Calculated properties

Ag15MgCd8AlGe7Se32 (P1) | HSEsol | volume: 25.8 A^3/atom
NdCuO3 (Pnma) | r2SCAN+U | volume: 12.3 A^3/atom
SrY2O4 (R3m) | HSEsol | volume: 16.2 A^3/atom [observed: SrY2O4 (Pnma): volume 14.58 Å³/atom (diffraction)]
LaNiSi (P213) | r²SCAN | volume: 20.1 A^3/atom
Ni15O16 (R-3m) | r²SCAN | volume: 9.2 A^3/atom
Rb2ClF·2H2O (Pmm2) | r²SCAN | volume: 17.5 A^3/atom
wurtzite BeTe (P63mc) | HSE06+D3 | volume: 21.3 A^3/atom
Ta5Fe8Al3Sb2 (R3m), NM calculation | r²SCAN | volume: 14.2 A^3/atom
CuNiF6 (R-3) | r2SCAN+U+rVV10 | volume: 10.9 A^3/atom
Ba2PdHfO6 (Fm-3m) | r²SCAN | volume: 13.6 A^3/atom
Co4Ni3Pt8 (I4/mmm) | GGA-PBEsol | volume: 13.1 A^3/atom
ScMoO3 (P-1) | HSE06 | volume: 11.6 A^3/atom
Y2O3 (R-3c) | HSE06 | volume: 14.5 A^3/atom [observed: Y2O3 (Ia-3): volume 14.90 Å³/atom (295 K, diffraction)]
Y4AlTe3 (P2/c) | GGA-PBEsol | volume: 27.9 A^3/atom
Sc4C3 (I-43d) | r²SCAN | volume: 13.3 A^3/atom
Rh2TiAl (I4/mmm) | r²SCAN | volume: 14.0 A^3/atom